InGa2N3 (C222) / GFN1-xTB (tight binding) / relative energy vs. I-4m2 ordering -6.807 meV per atom
Ta5NbN6 (R3), at 9 GPa / DFT-PBE / average DOS within approximately ±0.4 eV of the Fermi level 0.243 states/eV per atom
phase V Na2SO4 / PBE0@PBE / computed VBM–CBM gap 7.58 eV
Al8Co2CdCa (Cmmm) / DFT-PBE / V/N 18.1 Å³/atom
NbAu3Se3S (R3m) / DFT-PBE / lowest zone-center optical phonon frequency (negative if imaginary) 29.65 1/cm
AlYLa2O6 (P4/mmm) / DFT (r2SCAN) / conduction-band effective mass 0.68 m_0
Zn3MgO4 (Amm2), -3.6% (010) biaxial strain / PBE+D3(BJ) / computed E_g^dir 1.274 eV; vs lab value: Mg0.25Zn0.75O (alloy, wurtzite, P63mc): band gap 3.8 eV (film, 300 K, optical absorption)
GaTlSTe (Pm) / DFT-PBE / average distance from the Tl site to its 4 nearest neighbors 2.829 angstrom
alpha-Ge, at 1.5 GPa / r2SCAN+rVV10 / VRH shear modulus G 56.06 GPa / E_VRH 137.0 GPa / second-order elastic constant C11 136.4 GPa / second-order elastic constant C12 54.83 GPa / second-order elastic constant C44 69.35 GPa; vs lab value: Ge (Fd-3m) at ambient pressure: shear modulus 52 GPa (300 K, sqrt(C44(C11-C12)/2) from single-crystal constants), Young's modulus 131.1 GPa (298 K), C11 128.9 GPa (single crystal, 300 K); Ge (diamond structure, Fd-3m) at ambient pressure: C12 48.8 GPa (elastic wave velocity); Ge (diamond, Fd-3m) at ambient pressure: C44 68 GPa (300 K)
Ni2AuAg (Pmm2), -1% uniaxial strain along [100] / EAM (force field) / E_strained − E_unstrained 0.521 meV per atom / tension-positive uniaxial stress -1.177 GPa
CoIrNi2Si8 (R-3m) / GFN1-xTB (tight binding) / V/N 14.9 Å³/atom
GeHf2N4 (Pm) / PET-OMat-S (machine-learned potential) / compression modulus 121 GPa
CdF2, 2D sheet, uniaxial Δa/a_0 = +3.2%, with a the shortest lattice vector / DFT-PBE (remark: without LO-TO splitting) / highest-frequency Γ mode without LO–TO splitting 305 1/cm
HgCdTe2 (P-4m2), on the lattice of HgZnTe2 / WC / computed VBM–CBM gap 0.00 eV
ZrTi3CrN5 (I4mm), -2.4% equibiaxial strain in (001), other strain components zero / hybrid DFT (HSE06) / magnetic moment per atom 0.17 μB/atom
AlB5N3P3 (C2) / HSE06@PBE / computed VBM–CBM gap 1.88 eV
CdPbSSe (P3m1), ε = +1% along [11-20], all other strain components zero / DFT (r2SCAN) / hole effective mass (harmonic mean over directions) 0.529 m_0 / E_strained − E_unstrained 0.560 meV per atom / tension-positive uniaxial stress 0.900 GPa
FeMn3Ge4 (R3), at 4 GPa / DFT-PBE / V/N 12.9 Å³/atom
Ni5Co4Fe2Mn (Pmmm), uniaxially strained by +1.2% along [001] / MEAM (force field) / E_strained − E_unstrained 0.842 meV per atom / tension-positive uniaxial stress 2.020 GPa
Ti2Sr2O3Se3 (Cmmm), at 6 GPa / LAK / computed E_g^dir 0.505 eV
RuTaGe (P4/nmm) / MACE-MPA-0 (machine-learned potential) / V/N 16.6 Å³/atom
SnSi3C4 (P-43m), uniaxially strained by +1.6% along [111] / DFT-PBEsol / conduction-band effective mass 0.49 m_0
VO2(B) (C2/m) / HSEsol / largest single-site spin moment (m_max) 1.082 μB
PtS2 (P-3m1) / PBE+D3(BJ) / V/N 17.3 Å³/atom; vs lab value: volume 18.26 Å³/atom (diffraction)
ZnCu2SiSe4 (I-4) / PET-OMat-S (machine-learned potential) / VRH shear modulus G 29.24 GPa / E_VRH 75.92 GPa / second-order elastic constant C11 87.43 GPa / second-order elastic constant C12 49.17 GPa / second-order elastic constant C13 51.04 GPa / second-order elastic constant C33 86.75 GPa
M-TaYO4 (C2/c) / DFT-PBEsol / energy relative to the P2/c phase 5.84 meV per atom
Al10TaW (P312) / EAM (force field) / second-order elastic constant C44 13.78 GPa
CoSc5Sb3 (P6_3/mcm) / DFT-PBE (remark: doubtful) / average DOS within approximately ±0.4 eV of the Fermi level 0.837 states/eV per atom / largest single-site spin moment (m_max) 0.216 μB
Al2GaP3 (P3m1), -1.6% (0001) biaxial strain / DFT (LDA) / lowest zone-center optical phonon frequency (negative if imaginary) 80.06 1/cm / average ε_∞ 9.018
KMgYN2 (P-4m2) / DFT-PBEsol / V/N 21.2 Å³/atom
Sc2YB3N6 (C2) / DFT-PBEsol / ρ_calc 3.208 g/cm³ / mean nearest-neighbour (NN) spacing 1.545 angstrom / lattice parameter a 5.491 angstrom / lattice parameter b 10.91 angstrom / lattice parameter c 5.638 angstrom / β (conventional cell) 115.1 °
AlIn2As3 (I-4m2) / DFT (LDA) / second-order elastic constant C33 91.08 GPa / second-order elastic constant C44 42.09 GPa / Poisson's ratio ν_H in the Hill approximation 0.286 / Vickers hardness predicted by an empirical model 4.845 GPa / isotropic aggregate V_P 4.573 km/s / polycrystalline shear wave velocity 2.502 km/s